DFT-r2SCAN run on orthorhombic AgTlTe [Pnma, No. 62] finished: unit-cell parameter a = 8.793 Å, lattice parameter b = 4.912 Å, lattice parameter c = 7.922 Å, density = 8.539 g/cm3, average nearest-neighbour interatomic distance = 2.999 Å [experimental value: a = 8.754, b = 4.854, c = 7.75 Å (diffraction, on the paper's own axes)]
DFT-HSE06 run on rhombohedral Al6Pb5 [R-3c, No. 167] finished: heat of formation = 0.29 eV/atom
DFT (LDA) run on hexagonal TiBiTe2 [P-6m2, No. 187] (remark: without LO-TO splitting) finished: highest optical phonon frequency at Γ = 315 1/cm
DFT-HSE06 run on SrCaPtAu [C2] finished: density of states within about 0.4 eV of the Fermi energy = 0.317 states/eV per atom
MACE-MPA-0 (machine-learned potential) run on tetragonal AlScCu2O2Te2 [P4mm, No. 99] finished: mean atomic volume = 17.3 Å^3/atom
PET-OMAD-S (machine-learned potential) run on monoclinic Y2CuGa3 [Cm, No. 8] (remark: without LO-TO splitting) finished: highest optical phonon frequency at Γ = 222 1/cm
vdW-DF2 run on rhombohedral ZrMo4VN6 [R3, No. 146] finished: heat of formation = -0.52 eV/atom
DFT-HSE06 run on hexagonal Sr2Ag2PAs [P-6m2, No. 187], P = 4 GPa finished: calculated min. direct gap = 0.834 eV
DFT (LDA) run on YMoSi [P4/nmm] (remark: doubtful: it includes the strain energy of another functional's geometry) finished: heat of formation = -0.55 eV/atom
DFT-r2SCAN run on monoclinic AlIn3SnO8 [Cm, No. 8] finished: average distance from Al to its 4 nearest neighbors = 1.811 Å
PET-OMat-S (machine-learned potential) run on tetragonal LaRu2GeAs [I4mm, No. 107] finished: shear modulus (VRH average) = 66.15 GPa, E_Hill = 166.6 GPa, C11 = 215.3 GPa, C12 = 94.56 GPa, C13 = 69.72 GPa, C33 = 157.2 GPa
DFT-PBEsol run on cubic Cs2AgPBr6 [Fm-3m, No. 225] finished: shear modulus (VRH average) = 12.83 GPa, E_Hill = 33.75 GPa, C11 = 51.14 GPa, C12 = 20.03 GPa, C44 = 11.29 GPa
DFT (LDA) run on BaCu2SiS4 [I-42m] finished: min. optical phonon freq. at Γ (imag. as negative) = 58.07 1/cm
DFT (LDA) run on Bi3S3Se2 [I4/mmm] (remark: doubtful: it relaxed to a cell whose proportions differ from the given one's by over 8%) finished: mean atomic volume = 23.9 Å^3/atom
r²SCAN+D4 run on Au2InAlSe4 [I-4] finished: mean atomic volume = 25.6 Å^3/atom
DFT-PBEsol run on AuCd-type MoPt, under uniaxial strain of +0.5% in the [001] direction finished: min. optical phonon freq. at Γ (imag. as negative) = 96.28 1/cm
SevenNet-l3i5 (machine-learned potential) run on triclinic CdGa2S3Se [P1, No. 1] finished: mean atomic volume = 24.5 Å^3/atom
DFT-PBEsol run on tetragonal Mg2SnGeN4 [I-4, No. 82] finished: heat of formation = -0.53 eV/atom
AM05 run on rhombohedral CsIBr2 [R-3m, No. 166] (remark: without LO-TO splitting) finished: highest optical phonon frequency at Γ = 171 1/cm
DFT-PBEsol run on orthorhombic ordered AlAs0.25P0.75 [Amm2, No. 38] finished: heat of formation = -0.54 eV/atom
DFT-r2SCAN run on tetragonal Pt3Zn [P4/mmm, No. 123] finished: density = 18.33 g/cm3, average nearest-neighbour interatomic distance = 2.688 Å, unit-cell parameter a = 2.779 Å, lattice parameter c = 7.636 Å, ⟨d⟩ from the Zn site to its 12 NNs = 2.698 Å
DFT-PBEsol run on monoclinic MgSn2HgTe4 [P2/m, No. 10] finished: unit-cell parameter a = 7.498 Å, lattice parameter b = 4.318 Å, lattice parameter c = 7.592 Å, density = 7.018 g/cm3, average nearest-neighbour interatomic distance = 3.019 Å, lattice parameter β (conventional cell) = 110.6 degrees
DFT-HSE06 run on monoclinic Li2AlIrO4 [P2/m, No. 10], under biaxial strain of -2% in the (100) plane finished: calculated min. direct gap = 3.721 eV
HISS+SOC run on Ta2TiCN2 [Ama2] finished: mean atomic volume = 11.1 Å^3/atom
DFT-PBEsol run on TaW2Ru [F-43m] (remark: without LO-TO splitting) finished: highest optical phonon frequency at Γ = 196 1/cm
PBEsol+DMFT run on monoclinic MnNiP4 [P2/m, No. 10] finished: largest paramagnetic-state d-shell local moment at long times = 0.221 μB, max. d-shell μ_inst = 1.778 μB, effective mass enhancement = 1.296
sX-LDA run on SnMgSe2 [P63mc] finished: calculated min. direct gap = 1.838 eV
PET-OMat-S (machine-learned potential) run on rhombohedral La2Rh [R-3m, No. 166] finished: heat of formation = -0.55 eV/atom
DFT (LDA) run on tetragonal MoPt2Ni [P4/mmm, No. 123] finished: heat of formation = -0.25 eV/atom
DFT-r2SCAN run on L12 Mn3Ge, under uniaxial strain of +1.2% in the [001] direction finished: min. optical phonon freq. at Γ (imag. as negative) = 177.8 1/cm
DFT-r2SCAN run on KAuS [Pnma] finished: heat of formation = -0.88 eV/atom
PET-OMat-S (machine-learned potential) run on monoclinic FeCoSi2 [C2/m, No. 12] finished: maximum zone-centre vibrational frequency of the computational cell = 365.1 1/cm